DFT results

Compound & Space group & System & experimental value & Theory & Remark & Result \\
\hline
(101)-oriented SrCa₄Mg surface & P4/mmm, no. 123 & 11.6 Å thick film & - & HSE12s & doubtful: it includes the strain energy of another functional's geometry & surface energy 0.54 J/m² \\
NbMoN & P4/nmm, no. 129 & - & - & PET-OMat-S (machine-learned potential) & - & lowest optical phonon at the zone centre (negative if imaginary) 135.3 cm⁻¹ \\
BaPd₃Ge & Imma, no. 74 & point defect Ga_Ge, 1/6 substitution & - & GGA-PBEsol & - & density of states within about 0.4 eV of the Fermi level 0.387 states/eV per atom \\
Ca3AuIn3Ge2 & P-62m & - & - & PET-MAD-S 1.6 (machine-learned potential) & - & energy of formation -0.68 eV per atom \\
MgAgSe₂O₆ & C2/m, no. 12 & point defect Sb_Se, 1/6 substitution & - & r2SCAN+D3(BJ) & - & substitution energy 0.17 eV \\
rh-In₂O₃ & - & point defect Pd_In, 1/12 substitution & - & SevenNet-0 (machine-learned potential) & - & substitution energy 3.72 eV \\
(100)-oriented NiTaO₄ surface & I4₁md, no. 109 & 9.8 Å thick film & - & PBEsol+U & - & theoretical band gap 0.23 eV \\
V₈W₅ & R3̄m, no. 166 & point defect Vac_W[0] (15-fold site), 52-atom cell, V-rich growth conditions & - & GGA-PBEsol & - & defect formation energy 5.14 eV \\
WN2 & P6422 & (10-11) surface, 15.8 Å film & - & GGA-PBEsol & - & electron affinity 4.98 eV \\
Pd₅Cu₂Sb & Fmmm, no. 69 & point defect Bi_Sb, 1/4 substitution & - & r2SCAN+SOC & doubtful: it includes the strain energy of another functional's geometry & substitution energy 1.01 eV \\
La4FeCuCo2Ge8 & Cm & - & - & GGA-PBEsol & - & density of states within about 0.4 eV of the Fermi level 0.587 states/eV per atom; highest zone-centre vibration of the computed cell 323.3 cm⁻¹; energy of mixing from La2FeCoGe4 and La2CuCoGe4 in the Amm2 structure -11.73 meV/atom \\
Li₂MgGeTe₄ & I4̄, no. 82 & point defect V_Li[0] (site 2 of 2), 32-atom host supercell & - & HSE & - & theoretical widest gap near the Fermi level 1.605 eV; theoretical gap between filled and empty levels 0.000 eV \\
cubic spinel CuCr₂O₄ & - & - & CuCr2O4 (Fddd): ordered moment = 2.61 μB (for Cr, 2 K, neutron powder diffraction) & r2SCAN+rVV10 & - & density of states within about 0.4 eV of the Fermi level 0.474 states/eV per atom; spin polarisation near the Fermi level 99.77 %; largest spin moment on one atom 2.458 μB \\
InAlBP₃ & Pmn2₁, no. 31 & - & - & PET-OMat-S (machine-learned potential) & - & elastic Debye temperature 466.6 K \\
Sn₄BiP₂ & C2/m, no. 12 & - & - & PBEsol+D3(BJ) & - & density of states within about 0.4 eV of the Fermi level 0.429 states/eV per atom \\
Nb₃Cu & P4/nmm, no. 129 & point defect Oᵢ[0], 32-atom cell, Cu-rich growth conditions & - & MACE-MPA-0 (machine-learned potential) & - & defect formation energy -1.87 eV \\